{"formula": "SrAg₂GeTe₄", "sg": "I222", "xc": "Boltzmann equation in r2SCAN+rVV10", "mean fractional phonon linewidth at T = 300 K from r²SCAN Boltzmann transport calculations [%]": 20.13}
{"formula": "HoFe₂Al", "sg": "P6₃/mmc", "xc": "r2SCAN meta-GGA", "formation energy from the elements [eV/atom]": -0.21}
{"formula": "Mg₂IrAl", "sg": "F-43m", "xc": "r2SCAN, for the best-conducting or the mean polarisation", "remark": "above a zero of ε1 at 2.02 eV that is too damped to count", "lowest plasmon excitation energy (polarization-averaged or polarized along the best-conducting direction) [eV]": 15.15}
{"formula": "ScGaO3", "sg": "C2/m", "case": "temperature: 300", "xc": "r2SCAN meta-GGA", "κL along the highest-κ direction at 300 K (r2SCAN, BTE) [W/mK]": 32.81, "lattice contribution to the thermal conductivity at 300 K (directional average, single isotope per element, r2SCAN + BTE) [W/mK]": 22.65, "four-phonon contribution to the total scattering rate of heat-carrying phonons at 300 K (BTE, r2SCAN) [%]": 3.6, "phonon mean-free-path at a normalised accumulated thermal conductivity of 0.5 at 300 K (Peierls–Boltzmann equation, r²SCAN) [nm]": 68.7, "lattice thermal conductivity along the a axis at 300 K from the Boltzmann transport equation with r2SCAN [W/mK]": 16.13, "lattice contribution to the thermal conductivity along b at 300 K (Boltzmann transport, r2SCAN meta-GGA) [W/mK]": 32.81}
{"formula": "α-bismuth orthotantalate", "xc": "r2SCANh", "atomic volume [Å³/atom]": 13.8, "measured": "volume = 13.72 Å³/atom (diffraction)"}
{"formula": "VPtAl", "sg": "P63/mmc", "case": "(0001) surface", "xc": "r2SCAN meta-GGA", "WF [eV]": 3.96}
{"formula": "chalcopyrite MgSnAs₂", "case": "temperature: 300, grain: 20, mass of: As, mass: 121.8", "xc": "Boltzmann equation in r2SCAN+rVV10, with As's mass set to 121.8", "directionally averaged κL at 300 K from the r2SCAN phonon BTE with one element's mass altered [W/mK]": 13.69, "largest principal value of the r2SCAN BTE lattice thermal conductivity tensor at 300 K with the mass of one element artificially altered [W/mK]": 14.36, "smallest principal component of the lattice thermal conductivity tensor at 300 K from the Boltzmann transport equation with r²SCAN and a modified mass for one element [W/mK]": 13.35, "r2SCAN-BTE phonon thermal conductivity anisotropy factor (highest/lowest direction) at 300 K after changing the atomic mass of one element": 1.08, "isotopically pure average lattice thermal conductivity at 300 K (r2SCAN, BTE, one element's mass changed) [W/mK]": 13.88, "average phonon linewidth-to-frequency ratio at 300 K from the r2SCAN Boltzmann transport equation with the mass of one element modified [%]": 0.76}
{"formula": "Li₃YAs₂", "sg": "P-3m1", "xc": "r2SCAN meta-GGA", "B0 [GPa]": 58}
{"formula": "CdCo2O4", "sg": "Fd-3m", "xc": "r2SCAN meta-GGA", "formation energy from the elements [eV/atom]": -1.32}
{"formula": "ScPdIn", "sg": "P-62m", "xc": "anisotropic Eliashberg theory in r2SCAN", "anisotropic Eliashberg Tc with the r2SCAN functional (incl. SOC correction, if any) [K]": 0.5}
{"formula": "Ca2SnO4", "sg": "Cmce", "xc": "HSE06 hybrid DFT", "computed E_gap [eV]": 4.80, "measured": "Ca2SnO4 (Pbam): band gap = 5.05 eV"}
{"formula": "titania-II (111)", "xc": "r2SCAN meta-GGA", "ionisation energy [eV]": 7.54, "measured": "TiO2 (anatase, I41/amd): ionisation energy = 7.3 eV (valence band maximum relative to vacuum)"}
{"formula": "CaNb4VO12", "sg": "P1", "xc": "r2SCAN+U", "B0 [GPa]": 110}
{"formula": "CsTl4Sb2", "sg": "R-3m", "xc": "r2SCAN+rVV10", "magnetic moment [μ_B/atom]": 0.00}
{"formula": "monticellite (calcium magnesium orthosilicate)", "case": "temperature: 300", "xc": "Boltzmann equation in PBEsol", "directionally averaged lattice thermal conductivity κl at 300 K from the phonon BTE with PBEsol force constants [W/mK]": 6.52, "smallest eigenvalue of κ_lat (PBEsol, phonon BTE, T = 300 K) [W/mK]": 4.78, "ratio of highest to lowest directional lattice thermal conductivity at 300 K from the Boltzmann transport equation with PBEsol": 1.56, "average phonon linewidth-to-frequency ratio at 300 K from the Boltzmann transport equation with PBEsol [%]": 1.63, "relative contribution of phonon coherences to the lattice thermal conductivity at 300 K (BTE, PBEsol) [%]": 6.70, "measured": "thermal conductivity = 3.18 W/(m K) (monticellite, 298 K)"}
{"formula": "hexagonal tungsten silicide", "sg": "P6₂22", "xc": "HSE06 hybrid DFT", "electron complexity factor (HSE06)": 2.8, "HSE06 electron effective mass along the lightest direction [m0]": 0.36, "largest principal electron effective mass (HSE06) [m0]": 0.46, "smallest HSE06 direct gap between the first and second conduction bands near the band edge [eV]": 0.68, "assured HSE06 conduction-band complexity factor": 2.7, "assured electron DOS mass mde calculated with the HSE06 hybrid functional [m0]": 0.82}
{"formula": "ordered Mg₀.₁₂₅Zn₀.₈₇₅Se", "sg": "F-43m", "xc": "r2SCAN meta-GGA", "electronic dielectric permittivity εel (r2SCAN meta-GGA)": 6.11}
{"formula": "ScTi₂N₃", "sg": "I4/mmm", "xc": "DFT (PBEsol)", "lowest principal resistivity ρ_min at 300 K (phonon scattering only) [μΩ-cm]": 20.56, "ρ_max/ρ_min over crystal directions": 1.11, "ρph(77 K) from Ziman's resistivity formula [μΩ-cm]": 1.67, "temperature coefficient of resistivity (TCR) due to electron-phonon scattering at 300 K [% per K]": 0.441, "τ_Drude(300 K) [fs]": 6.2, "Drude plasma frequency ωp from PBEsol [eV]": 5.98}
{"formula": "In₂IrO₆", "sg": "P4₂/mnm", "xc": "r2SCAN meta-GGA", "formation energy from the elements [eV/atom]": -1.28}
{"formula": "CaLaGa₃OS₆", "sg": "P2₁", "xc": "r2SCAN meta-GGA", "electronic dielectric permittivity εel (r2SCAN meta-GGA)": 5.12}
{"formula": "Zr₂As₃Se", "sg": "P4mm", "xc": "r2SCAN meta-GGA", "formation energy from the elements [eV/atom]": -1.08}
{"formula": "Ti₂SnO₆", "sg": "P-31m", "xc": "G0W0@r2SCAN (with r2SCAN's spin-orbit coupling added)", "computed minimum direct band gap (G0W0+SOC) [eV]": 4.10, "computed difference between the direct and fundamental band gaps (G0W0+SOC) [eV]": 0.48}
{"formula": "Au₆Cd₈Al (2-1-13)", "sg": "R-3", "xc": "r2SCAN meta-GGA", "WF [eV]": 4.16}
{"formula": "KLiZn3O4", "sg": "Cm", "xc": "r2SCAN meta-GGA", "atomic volume [Å³/atom]": 12.2}